formula  symmetry  system  functional  remark  result  experiment
trigonal ordered WS1.5Te0.5  P3m1  -2% [11-20] uniaxial strain  r2SCAN+D3(BJ)  without LO-TO splitting  highest-frequency Γ mode without LO–TO splitting 432 cm⁻¹  -
orthorhombic Li2GeSSe2  Imm2  -  PBEsol  -  lowest zone-centre optic mode frequency (negative when imaginary) 30.61 cm⁻¹  -
monoclinic lead tin mercury telluride Pb2Sn2HgTe5  Cm  -  r2SCAN  -  length of lattice vector a 8.017 Å; b-axis lattice constant 4.576 Å; lattice constant c 18.41 Å; volumetric mass density 7.335 g/cm3; average nearest-neighbour interatomic distance 2.964 Å; lattice angle β of the conventional cell 92.68 degrees  -
LaCuZnGa2  I-4m2  -  r2SCAN+D3(BJ)-ATM  -  density of states within about 0.2 eV of the Fermi energy 0.369 states/eV per atom  -
tetragonal Au-In-Sn compound AuInSn2  P4mm  -  HSE06  doubtful: it relaxed to a cell whose proportions differ from the given one's by over 8%  calculated energy gap 0.0 eV  -
KSnS3  P-1  -3% biaxial strain in the (001) plane  HSE06  -  calculated minimum direct band gap 2.656 eV  -
β-zirconium monosilicide  -  (010)-plane biaxial strain: +3%  WC  -  density of states within about 0.2 eV of the Fermi energy 0.343 states/eV per atom  -
tetragonal PTO  P4mm  (110)-plane biaxial strain: +1%  PBEsol  -  lowest zone-centre optic mode frequency (negative when imaginary) 90.54 cm⁻¹; phonon thermal conductivity κph in the plane normal to c at 300 K 5.322 W m⁻¹ K⁻¹  unstrained PbTiO3 (P4mm): thermal conductivity = 5.03 W/(m K) (300 K)
monoclinic Be2Zn4S2TeSe3  C2  -  r2SCAN+D3(BJ)  -  mean high-frequency relative permittivity 6.148; orientationally averaged refractive index in the long-wavelength limit 2.479  -
rhombohedral barium silver bromide BaAgBr6  R-3m  -  PBEsol  without LO-TO splitting  highest-frequency Γ mode without LO–TO splitting 188 cm⁻¹  -
trigonal Sc-Au-Ga compound Sc2AuGa3  P3m1  -  r2SCAN  -  cell volume per atom 18 Å^3/atom  -
rhombohedral GeSbTe3  R-3  -  rVV10  -  cell volume per atom 34 Å^3/atom  -
monoclinic Mg2PbHg3Se3Te3  Cm  -  r2SCAN+SOC  -  calculated minimum direct band gap 0.596 eV  -
tetragonal strontium lanthanum silver fluoride Sr2LaAgF8  I4/mmm  -  PBEsol  -  incompressibility 73 GPa  -
Zr2VN3  Amm2  -  PBEsol  -  lowest zone-centre optic mode frequency (negative when imaginary) 131.6 cm⁻¹; EPC constant λ 0.600; electron mean free path λ (300 K) 2.863 nm  -
tetragonal NdInOSe2  P4/nmm  -  BEEF-vdW  -  magnetization M 0.6 μB/atom  -